CsIn₂ClBr₂ [I4/mmm, #139] | hybrid DFT (HSE06) | atomic volume 39.9 Å3/atom
Li₂PdAl [F4̄3m, #216] | hybrid DFT (HSE06) | density of states within about 0.2 eV of the Fermi energy 0.318 states/eV per atom | mean Fermi velocity ⟨v_F⟩ 9.930 10⁵ m/s
CaZnW₂O₈ [I4̄, #82] | DFT-PBEsol | electron effective mass m* 0.91 m0
Rb₂AuBr [R3m, #160] | sX-LDA | theoretical energy gap 2.39 eV
ZrSSe [P3̄m1, #164] | HSE06+D3(BJ) | atomic volume 22.5 Å3/atom
Ba2CaH6 [Fm-3m] | optB88-vdW | electron effective mass m* 0.39 m0
Al₂NP [Pmc2₁, #26] | M06-HF | theoretical energy gap 5.94 eV
Ti₄ZrN₄ [I4/m, #87], (001)-plane biaxial strain: -4.5%, cell clamped out of plane | DFT-PBEsol | density of states within about 0.2 eV of the Fermi energy 0.461 states/eV per atom | E_strained − E_unstrained 94.47 meV/atom | half-trace of the in-plane stress tensor (compression negative) -34.76 GPa
rutile IrO₂, under uniaxial strain of -3% in the [001] direction | optB88-vdW | atomic volume 10.9 Å3/atom; vs expt.: unstrained IrO2 (P42/mnm): volume 10.68 Å³/atom (diffraction)
CoAlSb [F4̄3m, #216] | DFT (LDA) | density of states within about 0.2 eV of the Fermi energy 0.449 states/eV per atom | mean Fermi velocity ⟨v_F⟩ 6.422 10⁵ m/s
YInGaAlN₄ [Pm, #6] | DFT-PBEsol | softest optical mode frequency at q = 0 (negative if unstable) 101.4 1/cm | orientationally averaged electronic relative permittivity ε_r,∞ 6.759 | long-wavelength index of refraction (isotropic average) 2.600
TiMo₅Ge₂ [P4̄m2, #115] | PBEsol+DMFT | maximum long-time d-shell magnetic moment in the paramagnetic phase 0.051 Bohr magnetons | maximum instantaneous local moment of a d shell 1.750 Bohr magnetons | quasiparticle mass renormalisation 1.107